PdNi$_{2}$Al [P4/mmm] by HISS (remark: doubtful: the cell isn't fully relaxed) => volume per atom 12 Å³ per atom
RhIn [P6$_{3}$/mmc] by HSE06 => volume per atom 19 Å³ per atom; vs observed: RhIn (Pm-3m): volume 16.32 Å³/atom (diffraction)
orthorhombic RuScK2O6 [Amm2] by MACE-MPA-0 (machine-learned potential) => volume per atom 16 Å³ per atom
AsSeBr [P6$_{3}$mc] by PET-OMat-S+D3(BJ) (machine-learned potential) => volume per atom 26 Å³ per atom